crystal, symmetry, functional, remark, enthalpy of formation [eV atom⁻¹], lab value
Zr2Pt3Al, R-3m, PBEsol, -, -0.99, -
BeAl2SiN4, I-42m, r²SCAN, -, -1.47, -
Na2TlPS4, I-42m, BEEF-vdW, -, -0.82, -
InAsS3, Cmc21, rVV10, -, -0.44, -
BaCaSi, "Pnma, no. 62", PET-OMAD-S (machine-learned potential), -, -0.44, -
K2Sb2STe2Se, P1, MS-B86bl, -, -0.61, -
InAl₂, "C2/m, no. 12", RPA@r2SCAN, doubtful: it includes the strain energy of another functional's geometry, 0.13, -
LaIrSb, P63/mmc, PBEsol, -, -0.78, -
HgZnSe2, R3m, r2SCAN+D3(BJ)-ATM, -, -0.51, -
Mg2SbN, R-3m, r²SCAN, -, -0.66, -
GeSbTe₃, "P2₁/m, no. 11", r2SCAN+rVV10, -, -0.06, -
CsRbGeBr₄, "I4mm, no. 107", LDA, -, -1.56, -
RbK₃AuICl₂, "Pm, no. 6", r²SCAN, -, -1.61, -
Y₂Ru₃Ni, "R3̄m, no. 166", r²SCAN, -, -0.36, -
Pb₅STe₄, "R3m, no. 160", PET-OMat-S (machine-learned potential), doubtful: it relaxed to a cell whose proportions differ from the given one's by over 8%, -0.28, -
Sr₃NF₃, "Pm3̄m, no. 221", r²SCAN, -, -2.94, -
HCoO₂, "Cmc2₁, no. 36", vdW-DF-cx, -, -1.19, -
TaNbGe, "Fmmm, no. 69", vdW-DF-C09, doubtful: it includes the strain energy of another functional's geometry, -0.32, -
wurtzite-stannite CZTS, -, PET-MAD-S 1.6+D3(BJ) (machine-learned potential), -, -0.63, Cu2ZnSnS4 (I-4): formation enthalpy -467.6 kJ/mol
Pt₅CdP, "P4/mmm, no. 123", WC, doubtful: it includes the strain energy of another functional's geometry, -0.36, -
NbIr₃Si₄, "R3, no. 146", LDA, doubtful: it includes the strain energy of another functional's geometry, -0.51, -
TaOBr₂I, "C2/m, no. 12", PBEsol, doubtful: it includes the strain energy of another functional's geometry, -1.60, -
HfFe4Pd, F-43m, HSE06, -, -0.18, -
NiSbTe, "Pmn2₁, no. 31", AM05, -, -0.25, -